DFT results

Crystal & Symmetry & System & Theory & Remark & Result & lab value \\
\hline
amorphous phase of In-Ga-Zn-O with 2:2:1 cation stoichiometry & - & 28 In atoms, quenched sample no. 4, free of defects & LAK on r2SCAN geometries & such values missed their lab check, which had only other elements; a learned potential made the glass & mean size of the quadrupole coupling C_Q of ¹¹⁵In (over all) 227 MHz; mean size of the quadrupole coupling C_Q of ¹¹⁵In (over the 14 bonded to 5 O) 219 MHz; mean size of the quadrupole coupling C_Q of ¹¹⁵In (over the 12 bonded to 6 O) 227 MHz & - \\
baddeleyite-type HfO2 & - & hafnium-site iridium & HSE06 & - & emission width at 300 K (electron capture at charge 0) 0.63 eV & - \\
CH3CH(CH3)OH(ads) → CH3CH(CH2)OH(ads) + H(ads) on Rh(111) at a PF3 precoverage of 3.0 nm⁻² & - & in-plane cell area 1.01 nm² & RPBE//rev-vdW-DF2 & any barrier to entering the layer is left out & energy of the transition state relative to the gas-phase reactant 1.25 eV & - \\
InGaZnO4 (R3m) with [Hf_Zn] = 7.7×10²⁰ cm⁻³ (6.25% of all Zn sites) & - & Ga and Zn ordered into separate layers, periodic impurities in the neutral charge state, lattice vectors from r2SCAN before doping, SOC off & TASK on r2SCAN geometries & the same calculation in HSE06 missed its lab check & Fermi level above the valence band edge 3.985 eV; rise of the absorption edge 1.348 eV; optical effective mass of the electrons 0.508 m_e; unscreened plasma energy 2.04 eV & - \\
I transfer from adsorbed MoOI to the Mo/Si-terminated tetragonal MoSi2(110) surface to give MoO* and I* & - & - & r2SCAN+rVV10//rev-vdW-DF2 & this method puts whole depositions too far uphill & reaction energy (each species adsorbed separately) 1.31 eV & - \\
phenol adsorbed on β-Si3N4(0001) with 6.0 NH2 and 6.0 NH per nm² & - & associative (non-dissociative) adsorption at 0.67 nm⁻² & r2SCAN+rVV10 & - & deformation energy of the surface 0.19 eV; deformation energy of the adsorbate 0.07 eV; interaction energy of the deformed adsorbate and surface -1.04 eV; nonlocal dispersion term of the adsorption energy -0.31 eV & - \\
Mn solute at the Σ9(221)[1-10] STGB in fcc Cu & - & most stable site, solute coverage of 1 atom per 0.77 nm² & r2SCAN & - & shortest Mn-Cu distance from the solute 2.40 Å; Bader charge of the Mn solute 0.77 e; Hirshfeld magnetic moment of the Mn solute 4.02 μB; Voronoi volume of the Mn solute 13.3 Å³ & - \\
Si dangling bond (backed by three O) with added F near the interface of SiO2 on Si(001) & - & a-SiO2 side of interface 1, d = 3.1 Å & r2SCAN & one site in one model; the site was built around H, so may be tight; a lower structure may be missing; not checked against measurements & binding energy (positive if bound) relative to a free F atom (charge 0 before and after) 7.13 eV; binding energy (positive if bound) relative to a free F atom (Fermi level at the VBM of Si) 7.13 eV; binding energy (positive if bound) relative to a free F atom (Fermi level at mid-gap of Si) 7.13 eV; binding energy (positive if bound) relative to a free F atom (Fermi level at the CBM of Si) 7.13 eV & - \\
hexagonal GeO2 & - & oxygen vacancy complexed with an oxygen vacancy, charge +1, spin 1/2, about C1 symmetry, nucleus: O with 2 Ge at 1.73 to 1.78 Å, 1.78 Å from the atom with the most spin, the higher in isotropic coupling's size of 2 such & r2SCAN on HSE06 geometries & this charge is never the stable one & quadrupole coupling eQVzz/h of ¹⁷O -7.26 MHz; net spin on the atom (in its Voronoi cell) 0.052 electrons & - \\
gas-phase ligand-exchange reaction RuF5 + SiH2Cl2 → RuHF4 + SiHCl2F & - & - & ωB97X-D3(BJ) & - & Ru-H distance (new bond in the first product) 1.55 Å; Ru-H Mayer bond order (new bond in the first product) 0.93; Hirshfeld charge on the Ru in the first product 0.88 e; Si-F distance (new bond in the second product) 1.59 Å; Si-F Mayer bond order (new bond in the second product) 1.15; Hirshfeld charge on the Si in the second product 0.43 e & - \\
amorphous Al2O3 with 7.2 OH per 100 Å² of surface & - & reaction OH* + OctSH → C8H17S* + H2O (OctSH = 1-octanethiol), 2.22 nm² slab cell, gas phase at 10 Pa & transition-state theory on rev-vdW-DF2//r2SCAN+rVV10 & this method missed its lab check on sticking probabilities; a lower path may exist; one patch of a glass that a learned potential made; the slab has a lower form & log10 of the net rate per site in s⁻¹, ignoring competing reactions (150 °C) -2.5; log10 of the net rate per site in s⁻¹, ignoring competing reactions (250 °C) -2.7; log10 of the net rate per site in s⁻¹, ignoring competing reactions (350 °C) -2.8; log10 of the net rate per site in s⁻¹, ignoring competing reactions (450 °C) -2.8 & - \\
amorphous phase of In-Ga-Zn-O with 10:1:1 cation stoichiometry & - & O atom (bonded to 4 In; 3.31 Å from the defect) at interstitial H (charge -1; as a hydroxyl; nearest metals In at 2.6 Å, In at 2.6 Å, In at 2.6 Å, In at 2.7 Å and In at 3.4 Å) & HSE06 on r2SCAN geometries & such values missed their lab check; a learned potential made the glass; it may ionize in a larger cell; metals trap two of the electrons, and in HSE06 such forms are almost never as stable as charge +1 & quadrupole coupling C_Q of ¹⁷O 2.58 MHz & - \\
bare Ru(0001) & - & reaction Hf(NMe2)4 → Hf(NMe2)3* + NMe2* (Hf(NMe2)4 = tetrakis(dimethylamido)hafnium) at a full inhibitor layer of ethanethiol (bound by EtSH → C2H5S* + ½ H2; 6.3 per nm²), less one molecule per cell,, 1.57 nm² cell & optB88-vdW//r2SCAN+rVV10 & not checked against measurements; a structure isn't fully relaxed; from a constrained structure, not a true saddle; the inhibitors move aside, over an unknown barrier & transition-state energy (relative to the separated reactants) 2.63 eV; activation barrier (from the adsorbed state) 3.45 eV; shift of the transition-state energy by the inhibitor (inhibited less uninhibited surface, each at its best site) 5.19 eV & - \\
clean Si(111)-2×2 with adatoms & - & reaction SiH2Cl2(g) → SiHCl2* + H* (dissociative adsorption; SiHCl2 goes to the Si adatom and H to the Si rest atom) at an adatom and the nearest rest atom (bare Si and bare Si), 1.54 nm² cell & r2SCAN+rVV10 & this method missed its lab check on barriers & activation barrier (from the adsorbed state) 0.65 eV; transition-state energy (relative to the separated reactants) 0.27 eV; reverse barrier 2.18 eV; overall barrier (largest rise from any state to a later one) 0.65 eV & - \\
amorphous phase of In-Ga-Zn-O with 1:3:6 cation stoichiometry & - & O atom (neighbours Ga at 1.78 Å (which has 3 O), Zn at 1.90 Å (4 O), Zn at 1.97 Å (5 O); 2.91 Å from the defect) at an O vacancy (charge +1; the missing O was bonded to 1 Ga and 3 Zn; nearest metals Ga at 1.8 Å, Zn at 1.9 Å, Zn at 2.1 Å, Zn at 2.6 Å and Zn at 3.3 Å) & HSE06 on r2SCAN geometries & a learned potential made the glass; this form is never the stable one in HSE06 & net s spin on the atom (in its PAW sphere) 0.005 electrons; net p spin on the atom (in its PAW sphere) 0.077 electrons & - \\
amorphous phase of In-Ga-Zn-O with 5:1:6 cation stoichiometry & - & O atom (neighbours Ga at 1.82 Å (which has 4 O), Zn at 1.90 Å (4 O), In at 2.16 Å (5 O); 2.71 Å from the defect) at interstitial H (charge -1; as H on metal; nearest metals Zn at 1.7 Å, Zn at 1.7 Å, Ga at 2.8 Å, Zn at 3.0 Å and In at 3.1 Å) & r2SCAN ΔSCF & not checked against measurements; a learned potential made the glass; usually not the lowest form at this charge; without the cell's charged background, about 0.2 eV higher per unit of positive charge & core-level O 1s binding-energy shift (relative to its element's mean in the defect-free film) -0.25 eV & - \\
wurtzite AlN & P63mc & interstitial H next to interstitial H, charge -1, spin 1/2, about C3v symmetry, nucleus: Al with 4 N at 1.87 to 1.90 Å, 3.67 Å from the atom with the most spin, mean of 3 alike & HSE06 & this charge is never the stable one; the isotropic part lacks core polarization & isotropic ²⁷Al hyperfine coupling a 3.55 MHz; axial ²⁷Al hyperfine coupling b (A∥ = a + 2b) 0.42 MHz & - \\
CsCl-type RhY & - & - & r2SCAN & - & lattice constant a 3.416 Å & a = 3.407 Å (diffraction) \\
the third transition state in the aqueous cleavage of the Sn-O bond of Sn(OH)3-OSn(OH)3 (a cluster model of SnO2) by HF2⁻ & - & 1 further explicit water, etchant at 1 mol/L, a path on which the metal first binds the new group; at this point: Sn-F forms and H transfer & ωB97M-V/SMD//B3LYP-D4 & - & Sn-O Wiberg bond order (bond to the leaving group) 0.38; intrinsic atomic orbital charge on the central Sn 1.99 e; intrinsic atomic orbital charge on the leaving O -0.86 e; Sn-F Wiberg bond order (forming bond) 0.06 & - \\
m-phase ZrO2 (P21/c) containing lutetium at 3.12% and tantalum at 3.12% of all cations & - & unstressed, disorder represented by a single Zr30LuTaO64 quasirandom cell & r2SCAN & not checked against measurements & shortest edge of the pseudocubic cell 5.153 Å; middle edge of the pseudocubic cell 5.224 Å; longest edge of the pseudocubic cell 5.329 Å & - \\
gaseous RhF6⁻ & - & triplet, anion of: rhodium hexafluoride & r2SCAN-D4//ωB97X-D3(BJ) & the singlet is spin-contaminated, so the true gap is probably about twice this & electronic energy of the singlet relative to the triplet 0.25 eV & - \\
amorphous SiO2 with 4.1 OH per 100 Å² of surface & - & tricarbonyl(1,3-cyclohexadiene)ruthenium adsorbed on a full inhibitor layer of (dimethylamino)trimethylsilane (bound by SiMe3(NMe2) + H* → SiC3H9* + C2H7N; 2.8 per nm²), less one molecule per cell,, A = 1.45 nm² per cell & rev-vdW-DF2//r2SCAN+rVV10 & not checked against measurements; one patch of a glass that a learned potential made; the slab has a lower form & molecular adsorption energy (negative if bound) -0.57 eV & - \\
bare Mo(110) & - & surface Mo atom (bonded to H and 10 Mo, and to B of the adsorbate; 0.1 Å above the adsorbate-free surface's top heavy atom; one of 3 alike) beside reacted B2H6 (split into B2H5 (on Mo) and H (on Mo)), coverage 0.89 per nm² & PBEsol ΔSCF on r2SCAN+rVV10 geometries & its lab check passed, but had no case like this; other products may be lower & core-level Mo 3d5/2 binding energy (from the Fermi level, calibrated to one measured line) 227.81 eV; core-level Mo 3d5/2 binding-energy shift (relative to the substrate's own line) -0.09 eV & - \\
InGaZnO4 (R3m) with Ti on 25% of the Zn sites (3.1×10²¹ cm⁻³) & - & crystal with Ga and Zn in separate layers, periodic array of neutral dopants, at the undoped r2SCAN lattice, no spin-orbit coupling & HSE06 on r2SCAN geometries & not checked against measurements; dopant states pin the Fermi level, so the carrier count is an estimate; the valence band edge is ill-defined & mean energy of the second-lowest majority-spin Ti d level in the conduction band (above the valence band edge) 4.67 eV; bottom of the second-lowest majority-spin Ti d level in the conduction band (above the valence band edge) 4.64 eV; top of the second-lowest majority-spin Ti d level in the conduction band (above the valence band edge) 4.70 eV; filling of the second-lowest majority-spin Ti d level in the conduction band 1 %; share on Ti of the second-lowest majority-spin Ti d level in the conduction band 85 % & - \\